First-principles data

Within WC, TiNiCu (space group I4mm) is found to have a density of states within about 0.2 eV of the Fermi level of 0.476 states/eV per atom and a mean Fermi velocity of 3.520 10⁵ m/s.

Within HISS, Sn$_{2}$ZnLa (space group #129) is found to have a volume of 26 Å³ per atom.

AgNiCo (space group #107) was studied in GGA-PBEsol, where its lowest optical phonon at the zone centre (negative if imaginary) equals 122.5 cm⁻¹.

Al$_{2}$BP$_{3}$ (space group #156) (at 3 GPa) was studied in HSE, where its calculated band gap equals 1.7 eV.

Within DD-RSH-CAM, Bi$_{2}$ScSbS$_{6}$ (space group #1) (-1.2% uniaxial strain along [001]) is found to have a calculated band gap of 2.4 eV.

Al$_{5}$As$_{3}$Se$_{3}$ (space group #25) was studied in r²SCAN+D3(BJ), where its calculated band gap equals 1.6 eV.

Ti$_{2}$Pr$_{2}$O$_{5}$S$_{2}$ (space group #139) was studied in HSE, where its largest spin moment on one atom equals 1.924 μB.

Zn$_{2}$HgBeMg$_{2}$TeS$_{5}$ (space group #1) was studied in GGA-PBEsol, where its mean electron mass equals 0.19 electron masses.

Within SOGGA, MgCaZn3O5 (space group Imm2) is found to have an energy of formation of -1.9 eV per atom.

Within CAM-B3LYP+SOC, HgZn3Se2Te2 (space group R3m) (+1% uniaxial strain along [1-100]) is found to have a volume of 28 Å³ per atom.

AlIrHf (space group #216) was studied in vdW-DF2, where its lowest optical phonon at the zone centre (negative if imaginary) equals 121.5 cm⁻¹.

InAuSc$_{2}$ (space group #123) (at 1 GPa) was studied in DFT-LDA, where its density of states within about 0.2 eV of the Fermi level equals 0.785 states/eV per atom.

ordered Ca$_{0.25}$Ba$_{0.75}$ (space group #225) was studied in r²SCAN, where its density equals 3.192 g/cm³, its mean distance to the nearest neighbour equals 4.243 Å, its lattice constant a equals 9.798 Å and its mean distance from the Ba site to its 8 nearest neighbours equals 4.243 Å.

Sr$_{2}$Ba$_{4}$Se$_{3}$Te$_{3}$ (space group #2) was studied in r²SCAN+rVV10 (remark: doubtful), where its mean electron mass equals 0.39 electron masses.

Within r²SCAN, Cu$_{2}$V (space group #191) is found to have a density of states within about 0.2 eV of the Fermi level of 0.358 states/eV per atom, a mean Fermi velocity of 3.926 10⁵ m/s, a Drude plasma energy (mean over directions) of 3.901 eV, a Drude plasma energy (in the basal plane) of 2.102 eV, a Drude plasma energy (along c) of 6.068 eV and a resistivity times mean free path, ρλ (mean over directions) of 16.89 10⁻¹⁶ Ω m².

Within HSE, GaAl2N3 (space group P3m1) (-2% biaxial strain in the (0001) plane) is found to have a calculated smallest direct gap of 4.465 eV. Measurements on GaAl2N3 (alloy, P63mc) find a band gap of 4.87 eV (film, optical transmittance and reflectance).